Computed values

When tin substituting for antimony in AlAs2Ga2Sb (Pmn2_1, #31) (1 in 4) is calculated with PET-OMAD-S (machine-learned potential), the substitutional energy is 0.8 eV. When a sheet of PbBr2 (R-3m) (3 layers) is calculated with hybrid DFT (HSE06), the computed min. direct gap is 3.502 eV. As measured, bulk PbBr2 (Pnma) has an optical gap of 3.97 eV (8 K, polarized reflectance). We ran DFT-PBEsol on AgPS3 (C2/m) and found that its formation energy per atom is -0.2 eV/atom. When Al2GaIn5P8 (Amm2, #38) is calculated with DFT-PBE, the conduction-band effective mass is 0.10 mₑ. We ran DFT (r2SCAN) on a two-dimensional (2D) nanosheet of HfO8SnZr2 (remark: doubtful: it includes the strain energy of another functional's geometry) and found that its ΔE_mix vs. isostructural 2D HfZrO4 and 2D SnZrO4 is 14.09 meV atom⁻¹. When the (11-20) surface plane of ordered Cd0.2Zn0.8Se (R3m, #160) (8.1 Å film) is calculated with DFT-PBEsol, the mean nearest-neighbour distance is 2.418 Å, the slab thickness between the outermost nuclei is 7.035 Å and the shortest interatomic distance d_min is 2.383 Å. We ran DFT-PBE on the (100) surface plane of ordered In0.8Ga0.2P (Imm2, #44) (8.2 Å film) and found that its electron affinity (EA) is 3.8 eV. When the (10-10) surface plane of CoTe2Zn (P-3m1, #164) (14.5 Å film) is calculated with DFT-PBEsol, the mean density of states in a window of roughly ±0.2 eV centred on EF is 0.599 states/eV per atom. When the (001) surface plane of Co2FeSe4 (C2/m, #12) (16.1 Å film) is calculated with DFT-PBE, the surface energy per unit area is 1.0 J m-2. We ran DFT (r2SCAN) on a neutral nitrogen vacancy (next to 1 Al and 5 Sc) in ordered Sc0.75Al0.25N (C2/m, #12) (32-atom cell, from the pure elements) and found that its E_f is 4.1 eV. When InLa4O12Sc3 (P-1, #2) is calculated with MACE-MPA-0+D3(BJ) (machine-learned potential), the formation energy per atom is -3.5 eV/atom. When zirconium substituting for hafnium (site 2 of 2) in HfN2Ta (Amm2, #38) (16.7% Zr) is calculated with DFT (r2SCAN), the mean density of states in a window of roughly ±0.4 eV centred on EF is 0.312 states/eV per atom. When Ca2O6SnTi (P4/mmm, #123) is calculated with DFT (r2SCAN), the formation energy per atom is -2.9 eV/atom. When the (10-10) surface plane of CuO (P6_3mc, #186) (8.1 Å film) is calculated with DFT (LDA), the mean nearest-neighbour distance is 1.853 Å, the slab thickness between the outermost nuclei is 6.249 Å and the shortest interatomic distance d_min is 1.802 Å. When PtS4Sn (P2/m, #10) is calculated with PET-MAD-S 1.6+D3(BJ) (machine-learned potential), the bulk modulus K is 46 GPa. When stannite Cu2ZnGeS4 (I-42m) is calculated with DFT-PBEsol, the conduction-band effective mass is 0.10 mₑ. When Ti2CrSi6 (C222) is calculated with DFT-PBEsol, the computed energy band gap is 0.0 eV. We ran DFT-PBE on GePtSi3Ta2W (Pm, #6) and found that its ρ is 11.98 g cm⁻³, its mean nearest-neighbour distance is 2.522 Å, its lattice parameter a is 4.808 Å, its cell parameter along the b axis is 4.179 Å, its cell parameter along the c axis is 6.269 Å and its lattice parameter β (conventional cell) is 99.05 deg. When a neutral O vacancy (site 2 of 2) in ScGe2NbO8 (I-4) (24-atom cell, from the pure elements) is calculated with MACE-MPA-0 (machine-learned potential), the E_f is 3.4 eV. When Pd3P2S8 (P-3m1) is calculated with DFT-PBEsol (remark: doubtful: it includes the strain energy of another functional's geometry), the formation energy per atom is -0.3 eV/atom. When the (10-10) surface of NiPt (R-3m) (4.6 Å film) is calculated with DFT-PBEsol, the total magnetic moment per atom is 0.6 μB/atom. When the (11-20) surface of FeRh2Ni (P-6m2) (6.5 Å film) is calculated with DFT-PBEsol (remark: doubtful), the workfunction is 4.6 eV. We ran DFT-PBE on the (11-20) surface plane of CoFe (R-3m, #166) (5.1 Å film) and found that its workfunction is 4.2 eV. When O substituting for N (next to 1 Hf and 5 Ti) in HfTi3N4 (Cmmm) (25% O) is calculated with DFT-PBEsol, the mean density of states in a window of roughly ±0.4 eV centred on EF is 0.373 states/eV per atom.